Simulation summary

BGa4P4Sb (space group R3m) by PET-MAD-S 1.6 (machine-learned potential) → volume 19.9 Å³/atom
RbKLi2Se2 (space group P4mm), -1.5% isotropic strain within the (110) plane by DFT-PBEsol → volume 24.3 Å³/atom
Ni3Sn4 (space group C2/m) by DFT-PBEsol → volume 17.5 Å³/atom [expt.: volume 17.86 Å³/atom (diffraction)]
S (space group P3221), -0.75% [0001] uniaxial strain by PET-OMat-S+D3(BJ) (machine-learned potential) (remark: doubtful: it relaxed to a cell whose proportions differ from the given one's by over 8%) → volume 23.2 Å³/atom [expt.: unstrained S (Fddd): volume 25.76 Å³/atom (298 K, diffraction)]
Ti3InN (space group Pm-3m), +3% [001] uniaxial strain by DFT-r2SCAN → volume 14.6 Å³/atom
SrCuGe (space group P63/mmc) by PET-OMAD-S (machine-learned potential) → volume 22.6 Å³/atom
RbAlSbH (space group P3m1) by WC → volume 26.2 Å³/atom
Ba2ZnO3 (space group Pnma) by DFT-PBEsol → volume 16.6 Å³/atom [expt.: Ba2ZnO3 (C2/c): volume 17.36 Å³/atom (diffraction)]
Ti2Pd2NiCuZn2 (space group P-4m2) by vdW-DF3-opt1 → volume 13.6 Å³/atom
Si3CSn2 (space group Imm2), +1.5% isotropic strain within the (100) plane by PET-OMAD-S (machine-learned potential) → volume 20.6 Å³/atom
Y3GaN (space group Pm-3m) by PET-OMat-S (machine-learned potential) → volume 21.4 Å³/atom
orthorhombic KCN (space group Pmmn) by MACE-MPA-0 (machine-learned potential) (remark: doubtful: it relaxed to a cell whose proportions differ from the given one's by over 8%) → volume 23.0 Å³/atom
ordered Mg0.6Zn0.4O (space group Immm), under 2 GPa pressure by rigid-ion Morse (force field) → volume 9.2 Å³/atom
Cr2Mn (space group Cmcm), -1.6% isotropic strain within the (010) plane by r2SCAN+rVV10 → volume 10.8 Å³/atom
ordered CdSe0.6Te0.4 (space group R3m) by PET-OMAD-S (machine-learned potential) → volume 30.5 Å³/atom
Hg2MgSe2Te (space group I-4m2) by DFT-PBEsol → volume 29.7 Å³/atom
MnFe2In3 (space group P4/mmm) by MACE-MPA-0 (machine-learned potential) → volume 16.9 Å³/atom
Sr2CuAg (space group P4/mmm) by HISS → volume 30.2 Å³/atom
ordered TiSi0.5Ge1.5 (space group C2) by MACE-MPA-0 (machine-learned potential) → volume 15.5 Å³/atom
FePtNi (space group I4mm) by DFT (LDA) → volume 12.1 Å³/atom
CsNaLiAs (space group R3m) by DFT-r2SCAN → volume 32.8 Å³/atom
InAl3SbAs3 (space group P3m1), -1.5% isotropic strain within the (10-10) plane by DFT-PBEsol → volume 25.1 Å³/atom
Y2ScAg3O6 (space group C2/m) by DFT-r2SCAN → volume 15.5 Å³/atom
KClF2 (space group C2/m) by DFT-r2SCAN → volume 21.2 Å³/atom